Calculations on FrOsF6 (space group No. 148) with r2SCAN+rVV10 yield a formation energy of -2.43 eV/atom.
Calculations on MgZn3Hg2S5Se (space group No. 8) with GGA-PBEsol yield a K_0 of 65 GPa.
Calculations on K2Li2SeTe (space group No. 99) (-2.4% uniaxial strain parallel to [110]) with HISS (remark: without LO-TO splitting) yield a maximum zone-center phonon frequency (no LO-TO splitting) of 360 cm-1.
Calculations on Ga2Al2Te3Se3 (space group No. 8) with rVV10 yield a calculated band-gap energy of 0.75 eV.
With r2SCAN+D3(BJ)-ATM, we obtain for Rb2CdF4 (space group No. 139) ((001) biaxial strain, ε = +0.8%) a mean atomic volume of 19.3 Å³/atom.
Calculations on VRuO4 (space group Cmmm) with CHGNet 0.3.0 (machine-learned potential) (remark: doubtful: it relaxed to a cell whose proportions differ from the given one's by over 8%) yield a minimum optical phonon frequency ω_min at the Γ point (imaginary modes negative) of 80.29 cm-1.
With HISS, we obtain for Na2Al2OSe3 (space group No. 5) a minimum optical phonon frequency ω_min at the Γ point (imaginary modes negative) of 65.27 cm-1.
Calculations on RbLiCd3O4 (space group No. 8) with MACE-MPA-0 (machine-learned potential) yield a polycrystalline shear modulus in the Voigt-Reuss-Hill approximation of 24.42 GPa, a Hill-averaged Young's modulus of 64.44 GPa, a polycrystalline Poisson's ratio ν (Hill average) of 0.319, a polycrystalline longitudinal sound velocity of 4.073 km s⁻¹, a transverse sound velocity v_t of the polycrystalline aggregate of 2.099 km s⁻¹ and a Debye temperature derived from elastic moduli of 275.2 K.
With HSE06 hybrid DFT, we obtain for CsRbCaCl4 (space group No. 107) ((001) biaxial strain, ε = +2.4%) a calculated lowest direct bandgap of 6.323 eV.
With optB88-vdW, we obtain for BiSbTe2Cl2 (space group No. 6) (remark: without LO-TO splitting) a maximum zone-center phonon frequency (no LO-TO splitting) of 176 cm-1.
Calculations on VCu4 (space group No. 12) with DFT-LDA (remark: not the ground state) yield a density of electronic states g(E) within roughly 0.4 eV on either side of the Fermi level of 0.843 states/eV per atom and a maximum atom-resolved spin moment of 1.003 Bohr magnetons.
Calculations on AuGeSb (space group No. 156) with optB86b-vdW yield a mean atomic volume of 22.2 Å³/atom.
With PET-OMat-S (machine-learned potential), we obtain for Hf2LiIn (space group P4/mmm) a mean atomic volume of 20.0 Å³/atom.
With DFT-LDA, we obtain for InB3N4 (space group No. 215) (remark: doubtful) an orientationally averaged effective hole mass (harmonic average) of 0.972 m_0.
With r2SCAN meta-GGA, we obtain for InGa2AlAs4 (space group Pmm2) (remark: without LO-TO splitting) a maximum zone-center phonon frequency (no LO-TO splitting) of 372 cm-1.
With GGA-PBEsol, we obtain for CaLaPtCu (space group Amm2) a calculated band-gap energy of 0.00 eV.
Calculations on CsYW2O8 (space group P-3m1) with HSE06 hybrid DFT yield a mean atomic volume of 22.1 Å³/atom.
Experiment gives unstrained SiO2 (P41212) a volume of 14.36 Å³/atom (301 K, diffraction). Calculations on alpha-cristobalite SiO2 (space group P41212) (+2% biaxial strain in the (110) plane) with Tersoff (force field) yield a mean atomic volume of 15.7 Å³/atom.
With PET-OMat-S (machine-learned potential), we obtain for Cs2CoRhS4 (space group No. 44) (remark: doubtful: it relaxed to a cell whose proportions differ from the given one's by over 8%) a mean atomic volume of 29.3 Å³/atom.
Calculations on Au10ZnAg (space group No. 12) with r2SCAN+D3(BJ) yield a calculated band-gap energy of 0.00 eV.
Calculations on La6GaFeO2 (space group No. 225) with GGA-PBEsol (remark: not the ground state) yield a K_0 of 73 GPa.
Calculations on W3TiSe4Te4 (space group No. 25) with r2SCAN+rVV10 yield a mean atomic volume of 23.7 Å³/atom.
With PET-OMat-S (machine-learned potential), we obtain for MgCd5Pt4Au2 (space group No. 139) a K_0 of 118 GPa.
Calculations on LaAu5 (space group No. 216) with HSE06 hybrid DFT yield a minimum optical phonon frequency ω_min at the Γ point (imaginary modes negative) of 39.19 cm-1.